Simulation summary

ordered MoS1.5Se0.5 (P3m1, No. 156), ε_[0001] = -1%, uniaxial / PBE+D3(BJ) / mean atomic volume: 17.7 Å³/atom
ordered CdSe0.375Te0.625 (Pm, No. 6), ordered Pm structure with 50% unlike-atom pairs / LDA / mean atomic volume: 30.8 Å³/atom
CsAuSe (Cmcm), +3.6% uniaxial strain along [100] / MACE-MPA-0 (machine-learned potential) / mean atomic volume: 40.2 Å³/atom; vs experimental value: unstrained CsAuSe (Cmcm): volume 35.34 Å³/atom (diffraction)
Zn2SSe (R-3m) / GGA-PBEsol / mean atomic volume: 17.0 Å³/atom
AlScO3 (Pm-3m) / GGA-PBE / mean atomic volume: 9.7 Å³/atom; vs experimental value: AlScO3 (Pnma): volume 9.30 Å³/atom (293 K, diffraction)
BiSb3Te6 (R-3m, No. 166) / PBE+D3(BJ) / mean atomic volume: 32.0 Å³/atom
Li2WO4 (Fd-3m), -1.2% biaxial strain in the (001) plane / SevenNet-l3i5 (machine-learned potential) / mean atomic volume: 11.2 Å³/atom; vs experimental value: unstrained Li2WO4 (C2/c): volume 10.36 Å³/atom (diffraction)
YSc2Al2N5 (R3m, No. 160), ordered R3m structure with 30% unlike-atom pairs / GGA-PBEsol / mean atomic volume: 10.6 Å³/atom
ZrNbRu2Si2 (Pm, No. 6), (010) biaxial strain, ε = +1% / GGA-PBEsol / mean atomic volume: 15.1 Å³/atom
MoAg (R-3m, No. 166) / PET-OMat-S (machine-learned potential) / mean atomic volume: 16.5 Å³/atom
Sr2MgIrO6 (Fm-3m, No. 225), (001) biaxial strain, ε = -2.4% / GGA-PBE (remark: not the ground state) / mean atomic volume: 12.2 Å³/atom
β-Si3N4 (P63/m), +1.2% biaxial strain in the (0001) plane / SevenNet-l3i5 (machine-learned potential) / mean atomic volume: 10.8 Å³/atom; vs experimental value: unstrained Si3N4 (P63/m): volume 10.39 Å³/atom (150 K, diffraction)